{"compound": "Cu2ZnSiS2Se2", "space_group": "Fmm2", "system": "at 6 GPa", "method": "HSE06 hybrid DFT", "mean atomic volume [A^3/atom]": 18.5}
{"compound": "Mo2Si", "space_group": "I4/mcm, #140", "system": "+1.8% shear strain between [100] and [001]", "method": "DFT (PBEsol)", "remark": "without LO-TO splitting", "highest-frequency Γ mode without LO–TO splitting [1/cm]": 483}
{"compound": "Pb6S5", "space_group": "C2/m", "system": "+1% biaxial strain in the (001) plane", "method": "DFT (PBEsol)", "lowest ω_opt(Γ) (< 0 if imaginary) [1/cm]": 28.48}
{"compound": "Ca3SiO5", "space_group": "P-43m", "method": "r2SCAN meta-GGA", "mean atomic volume [A^3/atom]": 13.6, "measured": "Ca3SiO5 (Cm): volume = 13.36 Å³/atom (diffraction)"}
{"compound": "Sr2CdO3", "space_group": "Imm2, #44", "method": "DFT (PBEsol)", "computed lowest direct band-gap energy E_dir [eV]": 1.793}
{"compound": "BeS", "space_group": "P4/nmm, #129", "method": "HSE06+D3(BJ)", "computed bandgap energy [eV]": 4.20, "measured": "BeS (F-43m): band gap = 5.5 eV"}
{"compound": "Hf3Te2", "space_group": "I4/mmm, #139", "system": "+1.5% biaxial strain in the (001) plane", "method": "rVV10", "lowest ω_opt(Γ) (< 0 if imaginary) [1/cm]": 55.76}
{"compound": "Sc4Ti2MgZnN2", "space_group": "I4/mmm, #139", "method": "DFT (PBEsol)", "transverse elastic wave velocity in the polycrystal [km/s]": 4.660, "Debye temperature ΘD from the average sound velocity [K]": 608.6}
{"compound": "Pd8Zn", "space_group": "I4/mmm, #139", "method": "DFT (PBEsol)", "mean atomic volume [A^3/atom]": 14.4}
{"compound": "RbK3Br4F4", "space_group": "Amm2, #38", "method": "DFT (PBEsol)", "mean atomic volume [A^3/atom]": 24.2}
{"compound": "RuPt3", "space_group": "P4/mmm, #123", "method": "N12-SX", "mean density of states in a window of roughly ±0.2 eV centred on EF [states/eV per atom]": 0.716}
{"compound": "WPt2Ni", "space_group": "I4/mmm, #139", "system": "on the lattice of TaPt2Ni", "method": "rev-vdW-DF2", "mean density of states in a window of roughly ±0.2 eV centred on EF [states/eV per atom]": 0.746, "⟨vF⟩ [10⁵ m/s]": 3.214, "maximum local spin moment [μ_B]": 0.000}
{"compound": "AgCu8", "space_group": "I4/mmm, #139", "method": "GFN1-xTB (tight binding)", "mean atomic volume [A^3/atom]": 14.5}
{"compound": "TiMnRhSn", "space_group": "F-43m, #216", "system": "on the lattice of TiMnRhGe", "method": "DFT-LDA", "maximum local spin moment [μ_B]": 0.000}
{"compound": "Hf3Te5Se", "space_group": "R3, #146", "method": "rVV10", "remark": "without LO-TO splitting", "highest-frequency Γ mode without LO–TO splitting [1/cm]": 181}
{"compound": "Ga4TeS3H4", "space_group": "P1, #1", "method": "rVV10", "mean atomic volume [A^3/atom]": 20.5}
{"compound": "Sr4Au4Bi3Sb", "space_group": "P-43m, #215", "method": "r2SCAN meta-GGA", "remark": "doubtful", "mean density of states in a window of roughly ±0.4 eV centred on EF [states/eV per atom]": 0.110}
{"compound": "HfSn2O6", "space_group": "P-31m, #162", "system": "+2.4% uniaxial strain along [0001], other dimensions held", "method": "PET-MAD-S 1.6+D3(BJ) (machine-learned potential)", "lowest ω_opt(Γ) (< 0 if imaginary) [1/cm]": 105.0}
{"compound": "Sr2BiNbO6", "space_group": "R-3, #148", "method": "r2SCAN meta-GGA", "mean atomic volume [A^3/atom]": 14.8}
{"compound": "K2NaYI6", "space_group": "R3, #146", "method": "DFT (PBEsol)", "compression modulus [GPa]": 13}
{"compound": "Li2MgSnS4", "space_group": "P2/m", "method": "HSE06 hybrid DFT", "mean atomic volume [A^3/atom]": 17.9}
{"compound": "La2AgCu", "space_group": "Fm-3m, #225", "method": "BEEF-vdW", "remark": "without LO-TO splitting", "highest-frequency Γ mode without LO–TO splitting [1/cm]": 99}
{"compound": "L10 MnAl", "method": "MACE-MPA-0 (machine-learned potential)", "remark": "without LO-TO splitting", "highest-frequency Γ mode without LO–TO splitting [1/cm]": 296}
{"compound": "BaYCuSe3", "space_group": "Cmcm, #63", "system": "-1% biaxial strain in the (001) plane", "method": "r2SCAN meta-GGA", "mean atomic volume [A^3/atom]": 25.6}